DFT results

| formula | symmetry | system | functional | remark | result | lab value |
|---|---|---|---|---|---|---|
| Na2Si2Se5 | Cmcm | - | PBEsol | - | theoretical energy gap 2.4 eV | - |
| rhombohedral Er2CuAl3 | R-3m, No. 166 | +1.6% uniaxial deformation along [0001], cell otherwise fixed | LDA | - | theoretical energy gap 0.0 eV | - |
| diamond-cubic germanium | - | - | PBE | - | calculated Vickers hardness (empirical relation) 6.759 GPa; longitudinal acoustic velocity (polycrystalline average) 4.859 km s⁻¹; vt (polycrystal) 2.977 km s⁻¹; θD from elastic constants 339.8 K | Vickers hardness 8 GPa, longitudinal speed of sound 5.41 km/s, transverse speed of sound 3.1 km/s (293 K), Debye temperature 375 K (single crystal, from elastic constants, measured elastic constants) |
| orthorhombic CoNi2RhAl4 | Fmm2, No. 42 | - | PET-OMat-S (machine-learned potential) | - | volume per atom 12 Å³/atom | - |
| orthorhombic Fe2CoPt3Ni2 | Pmmm, No. 47 | - | MACE-MPA-0 (machine-learned potential) | without LO-TO splitting | maximum zone-center phonon frequency (no LO-TO splitting) 240 cm-1 | - |
| rhombohedral Cd3Mn2Te5 | R-3m, No. 166 | magnetic moments reversed on every other (10-10) plane | HSE06 | - | largest local magnetic moment (spin contribution) 4.460 Bohr magnetons | - |
| orthorhombic Al3P2As | Imm2, No. 44 | - | PET-MAD-S 1.6 (machine-learned potential) | - | B0 75 GPa | - |
| hexagonal tungsten disilicide | - | - | PBEsol | - | formation energy -0.4 eV/atom | WSi2 (I4/mmm): formation enthalpy -0.317 eV/atom |
| rock-salt LaN | Fm-3m | - | PBEsol | - | B0 130 GPa | bulk modulus 135.5 GPa (powder, high-pressure XRD) |
| orthorhombic indium monosulfide | - | shear strain of +3% between the [100] and [001] directions | PBEsol | - | strain energy per atom 1.328 meV/atom; shear stress τ 0.628 GPa | - |
| orthorhombic ordered Sn0.5Ge0.5O2 | Cmmm, No. 65 | - | LDA | - | theoretical Eg^dir 1.247 eV | - |
| GdLa2Cd2As6 | C2/m | - | PBE+U | - | net magnetization 0.0 μB per atom | - |
| monoclinic TiIr2PdSi4 | Pm, No. 6 | - | PBEsol | - | volume per atom 14 Å³/atom | - |
| Fe2Co3Pt3 | P-4m2 | +0.8% biaxial strain in the (001) plane | AM05 | - | theoretical energy gap 0.0 eV | - |
| hexagonal CuNi | P-6m2, No. 187 | using the PdNi cell parameters | r2SCAN | doubtful | net magnetization 0.2 μB per atom | - |
| TlNaCl2 | R-3m | - | PET-OMAD-S (machine-learned potential) | - | formation energy -1.4 eV/atom | - |
| ZrTi3O8 | C222 | +1.5% uniaxial strain along [010], other dimensions held | r²SCAN+rVV10 | doubtful | harmonic mean of the directional hole effective masses 2.574 m_0 | - |
| cubic ordered ZnTe0.25Se0.75 | P-43m, No. 215 | under 2 GPa pressure | PBE | - | electron effective mass 0.09 m_0 | - |
| matlockite-type lanthanum oxyiodide | - | - | HSE06@PBE | - | theoretical Eg^dir 5.406 eV | band gap 4.82 eV (powder, diffuse reflectance) |
| monoclinic GaScO3 | Cm, No. 8 | shear strain of +5.4% between the [001] and [010] directions | PBEsol | - | average distance from each atom to its closest neighbor 1.933 Å; shortest O nearest-neighbour distance 1.858 Å; first-shell O bond distance (max.) 2.164 Å | - |
| TiNiGe2 | Pmn21 | - | SCAN | - | electronic density of states near the Fermi level (within about 0.2 eV) 0.390 states/eV per atom | - |
| YInAl2N4 | Pmmm | at 7.5 GPa | PET-OMat-S (machine-learned potential) | - | volume per atom 11 Å³/atom | - |
| rhombohedral MgSnN2 (magnesium tin nitride) | R3m, No. 160 | +1% strain applied along the [0001] axis | PBE | - | volume per atom 15 Å³/atom | - |
| NaLiV2O4 | P-3m1 | - | PBE | without LO-TO splitting | maximum zone-center phonon frequency (no LO-TO splitting) 744 cm-1 | - |
| rutile TiO2 | P42/mnm | +0.75% biaxial strain in the (001) plane | GFN1-xTB (tight binding) | - | volume per atom 9 Å³/atom | unstrained TiO2 (P42/mnm): volume 10.41 Å³/atom (diffraction) |
| cubic Ce3Tl | Pm-3m, No. 221 | - | r2SCAN | - | electronic density of states near the Fermi level (within about 0.2 eV) 1.657 states/eV per atom; mean Fermi velocity ⟨vF⟩ 1.012 10⁵ m/s; spin polarisation in the vicinity of the Fermi level 67.31 %; largest local magnetic moment (spin contribution) 1.276 Bohr magnetons | - |
| trigonal ordered In0.5Al0.5N | P3m1, No. 156 | (0001) in-plane biaxial strain of +1% | PBE | - | theoretical Eg^dir 1.028 eV | In0.5Al0.5N (alloy, wurtzite, P63mc): optical gap 2.56 eV (film, sputtered on sapphire, degenerate n-type 10^20-10^21 cm-3, Burstein-Moss shifted) |
| YCu | Pm-3m | - | r2SCAN | - | volume per atom 21 Å³/atom | - |
| monoclinic NaLiAs2Se4 | Cm, No. 8 | -2% strain applied along the [010] axis | PBEsol | - | strain energy per atom 3.018 meV/atom; uniaxial stress (+ tensile, − compressive) -2.127 GPa | - |
| tetragonal NaMgAs | P4/nmm, No. 129 | (001) in-plane biaxial strain of -2.4% | SevenNet-0+D3(BJ) (machine-learned potential) | without LO-TO splitting | maximum zone-center phonon frequency (no LO-TO splitting) 292 cm-1 | - |
| fcc aluminum | - | under 9 GPa pressure | r2SCAN | - | electronic density of states near the Fermi level (within about 0.2 eV) 0.322 states/eV per atom; mean Fermi velocity ⟨vF⟩ 15.56 10⁵ m/s; temperature of fusion (T_fus) 1639 K | Al (Fm-3m) at ambient pressure: melting point 660.2 °C (99.996% pure) |
| columbite-type tin dioxide | - | - | r²SCAN+rVV10 | doubtful | harmonic mean of the directional hole effective masses 2.186 m_0 | - |